LAK predicts that B2 osmium monosilicide has a Drude plasma energy (mean over directions) of 6.115 eV and a resistivity times mean free path, ρλ (mean over directions) of 16.31 10⁻¹⁶ Ω m².

DFT-PBEsol predicts that cubic PtAu4 (space group Im-3m, no. 229) has a Drude plasma energy (mean over directions) of 5.266 eV and a resistivity times mean free path, ρλ (mean over directions) of 13.00 10⁻¹⁶ Ω m².

DFT-PBEsol gives cubic ReO3 (space group Pm-3m) (at 15 GPa) a Drude plasma energy (mean over directions) of 5.983 eV and a resistivity times mean free path, ρλ (mean over directions) of 12.72 10⁻¹⁶ Ω m². In experiments on ReO3 (Pm-3m), the plasma energy is 5.5 eV (by Drude analysis of optical data, on a bulk sample).

DFT-PBE gives trigonal Nb2C (niobium subcarbide) (space group P-3m1, no. 164) (at 12 GPa) (remark: doubtful) a Drude plasma energy (mean over directions) of 3.311 eV, a Drude plasma energy (along c) of 3.328 eV, a resistivity times mean free path, ρλ (mean over directions) of 18.66 10⁻¹⁶ Ω m² and a resistivity times mean free path, ρλ (along c) of 19.02 10⁻¹⁶ Ω m².

DFT-PBEsol predicts that orthorhombic AgCo3 (space group Pmmm, no. 47) has a Drude plasma energy (mean over directions) of 6.126 eV, a resistivity times mean free path, ρλ (mean over directions) of 7.131 10⁻¹⁶ Ω m², a Poisson's ratio (Hill average) of 0.324, a longitudinal speed of sound in a polycrystal of 5.306 km/s, a transverse speed of sound in a polycrystal of 2.710 km/s and an elastic Debye temperature of 394.1 K.

DFT-PBEsol predicts that CsCl-type YCu (using the YRh cell parameters) has a Drude plasma energy (mean over directions) of 5.363 eV and a resistivity times mean free path, ρλ (mean over directions) of 10.81 10⁻¹⁶ Ω m².

DFT-PBE predicts that tetragonal NbTaCr2N2 (space group P4mm, no. 99) (remark: doubtful) has a Drude plasma energy (mean over directions) of 5.655 eV, a Drude plasma energy (in the basal plane) of 6.740 eV, a Drude plasma energy (along c) of 2.260 eV, a resistivity times mean free path, ρλ (mean over directions) of 10.06 10⁻¹⁶ Ω m², a resistivity times mean free path, ρλ (in the basal plane) of 7.250 10⁻¹⁶ Ω m² and a resistivity times mean free path, ρλ (along c) of 44.53 10⁻¹⁶ Ω m².

DFT-PBE gives simple cubic bismuth a Drude plasma energy (mean over directions) of 10.83 eV and a resistivity times mean free path, ρλ (mean over directions) of 6.941 10⁻¹⁶ Ω m².